Simulation summary

DFT-r2SCAN run on rhombohedral MnSiTe3 (R-3, No. 148) finished: highest magnetic moment on any atom = 4.18 μB, saturation magnetisation μ_0M_s = 0.32 T, absolute value of the spin polarization at EF = 100 %, ferromagnetic stabilization energy relative to the lowest competing magnetic order = 29 meV per magnetic atom
DFT-r2SCAN run on KSc5O2 (P-6m2) (remark: the magnetic order is undecided) finished: highest magnetic moment on any atom = 0.55 μB, saturation magnetisation μ_0M_s = 0.06 T, absolute value of the spin polarization at EF = 16 %, ferromagnetic stabilization energy relative to the lowest competing magnetic order = -15 meV per magnetic atom
DFT-r2SCAN run on FeNiPt (Imm2) finished: highest magnetic moment on any atom = 3.24 μB, saturation magnetisation μ_0M_s = 1.26 T, absolute value of the spin polarization at EF = 44 %, ferromagnetic stabilization energy relative to the lowest competing magnetic order = 57 meV per magnetic atom
r2SCAN+U run on monoclinic dibarium ferrite (P2_1, No. 4) finished: highest magnetic moment on any atom = 3.81 μB, saturation magnetisation μ_0M_s = 0.00 T, ferromagnetic stabilization energy relative to the lowest competing magnetic order = -249 meV per magnetic atom; vs experiment: BaFeO2.5 (monoclinic vacancy-ordered perovskite, P21/c): ordered moment = 4.2 μB (for Fe, 300 K, neutron powder diffraction)
DFT-r2SCAN run on monoclinic Nb20Co3Pt6Si (Pm, No. 6) finished: highest magnetic moment on any atom = 1.53 μB, saturation magnetisation μ_0M_s = 0.00 T, absolute value of the spin polarization at EF = 0.00 %, ferromagnetic stabilization energy relative to the lowest competing magnetic order = -14 meV per magnetic atom
r2SCAN+U run on tetragonal BaFeSi4O10 (P4/ncc, No. 130) (remark: the magnetic order is undecided) finished: highest magnetic moment on any atom = 3.45 μB, saturation magnetisation μ_0M_s = 0.20 T, ferromagnetic stabilization energy relative to the lowest competing magnetic order = 0.0 meV per magnetic atom
DFT-r2SCAN run on triclinic La2MnHfW6O24 (P1, No. 1) (remark: the magnetic order is undecided) finished: highest magnetic moment on any atom = 4.25 μB, saturation magnetisation μ_0M_s = 0.12 T, ferromagnetic stabilization energy relative to the lowest competing magnetic order = -1 meV per magnetic atom
r2SCAN+U run on rhombohedral Li3MgMnAl3O8 (R-3m, No. 166) finished: highest magnetic moment on any atom = 4.17 μB, saturation magnetisation μ_0M_s = 0.00 T, ferromagnetic stabilization energy relative to the lowest competing magnetic order = -4 meV per magnetic atom
DFT-r2SCAN run on hexagonal BaFe3Si3 (P6_3/m, No. 176) finished: highest magnetic moment on any atom = 2.44 μB, saturation magnetisation μ_0M_s = 0.01 T, absolute value of the spin polarization at EF = 7 %, ferromagnetic stabilization energy relative to the lowest competing magnetic order = -55 meV per magnetic atom
DFT-r2SCAN run on LaScGe (P-62m) finished: highest magnetic moment on any atom = 0.65 μB, saturation magnetisation μ_0M_s = 0.30 T, absolute value of the spin polarization at EF = 90 %, ferromagnetic stabilization energy relative to the lowest competing magnetic order = 14 meV per magnetic atom
DFT-r2SCAN run on cubic Sr3LaAl2Ta2O12 (Pn-3m, No. 224) (remark: the magnetic order is undecided) finished: highest magnetic moment on any atom = 0.16 μB, saturation magnetisation μ_0M_s = 0.05 T, absolute value of the spin polarization at EF = 80 %
DFT-r2SCAN run on tetragonal LaFe2P2 (I4/mmm, No. 139) finished: highest magnetic moment on any atom = 2.34 μB, saturation magnetisation μ_0M_s = 0.00 T, absolute value of the spin polarization at EF = 0.00 %, ferromagnetic stabilization energy relative to the lowest competing magnetic order = -107 meV per magnetic atom
DFT-r2SCAN run on rhombohedral Hf2Co3Be (R-3m, No. 166) (remark: the magnetic order is undecided) finished: highest magnetic moment on any atom = 1.24 μB, saturation magnetisation μ_0M_s = 0.40 T, absolute value of the spin polarization at EF = 29 %, ferromagnetic stabilization energy relative to the lowest competing magnetic order = 2 meV per magnetic atom
DFT-r2SCAN run on tetragonal Co3Cu5In16 (P4/mmm, No. 123) finished: highest magnetic moment on any atom = 1.17 μB, saturation magnetisation μ_0M_s = 0.00 T, absolute value of the spin polarization at EF = 0.00 %
DFT-r2SCAN run on IrPd12Cu7Au12 (Pm-3m) finished: highest magnetic moment on any atom = 0.52 μB, saturation magnetisation μ_0M_s = 0.00 T, absolute value of the spin polarization at EF = 0.00 %, ferromagnetic stabilization energy relative to the lowest competing magnetic order = -5.6 meV per magnetic atom
r2SCAN+U run on monoclinic lithium manganese(III) oxide (P2_1/c, No. 14) finished: highest magnetic moment on any atom = 3.37 μB, saturation magnetisation μ_0M_s = 0.00 T, ferromagnetic stabilization energy relative to the lowest competing magnetic order = -19 meV per magnetic atom; vs experiment: LiMnO2 (Pmmn): ordered moment = 3.69 μB (for Mn, 11 K, neutron powder diffraction)
DFT-r2SCAN run on orthorhombic CoGe3 (Cmce, No. 64) (remark: the magnetic order is undecided) finished: highest magnetic moment on any atom = 0.33 μB, saturation magnetisation μ_0M_s = 0.00 T, absolute value of the spin polarization at EF = 0.00 %, ferromagnetic stabilization energy relative to the lowest competing magnetic order = -1 meV per magnetic atom
DFT-r2SCAN run on tetragonal V5As4 (I4/m, No. 87) (remark: the magnetic order is undecided) finished: highest magnetic moment on any atom = 0.39 μB, saturation magnetisation μ_0M_s = 0.00 T, absolute value of the spin polarization at EF = 0.00 %, ferromagnetic stabilization energy relative to the lowest competing magnetic order = -1 meV per magnetic atom
r2SCAN+rVV10 run on Ti2VO6 (C2/m) finished: highest magnetic moment on any atom = 0.69 μB, saturation magnetisation μ_0M_s = 0.00 T, ferromagnetic stabilization energy relative to the lowest competing magnetic order = -4 meV per magnetic atom
DFT-r2SCAN run on cubic Fe7Ni16B6 (F-43m, No. 216) finished: highest magnetic moment on any atom = 3.34 μB, saturation magnetisation μ_0M_s = 1.01 T, absolute value of the spin polarization at EF = 49 %, ferromagnetic stabilization energy relative to the lowest competing magnetic order = 41.8 meV per magnetic atom
r2SCAN+U run on VP2O7 (P-1) (remark: the magnetic order is undecided) finished: highest magnetic moment on any atom = 0.80 μB, saturation magnetisation μ_0M_s = 0.08 T, ferromagnetic stabilization energy relative to the lowest competing magnetic order = 0.0 meV per magnetic atom
DFT-r2SCAN run on GdIn3Ga8F36 (P321) (remark: the magnetic order is undecided) finished: highest magnetic moment on any atom = 6.84 μB, saturation magnetisation μ_0M_s = 0.13 T, ferromagnetic stabilization energy relative to the lowest competing magnetic order = 0.0 meV per magnetic atom
DFT-r2SCAN run on monoclinic MgCoGa2 (P2_1/c, No. 14) (remark: the magnetic order is undecided) finished: highest magnetic moment on any atom = 0.18 μB, saturation magnetisation μ_0M_s = 0.00 T, absolute value of the spin polarization at EF = 0.00 %, ferromagnetic stabilization energy relative to the lowest competing magnetic order = 0.0 meV per magnetic atom
r2SCAN+U run on orthorhombic Ti11RuO24 (C222, No. 21) (remark: the magnetic order is undecided) finished: highest magnetic moment on any atom = 1.14 μB, saturation magnetisation μ_0M_s = 0.06 T, ferromagnetic stabilization energy relative to the lowest competing magnetic order = 0.0 meV per magnetic atom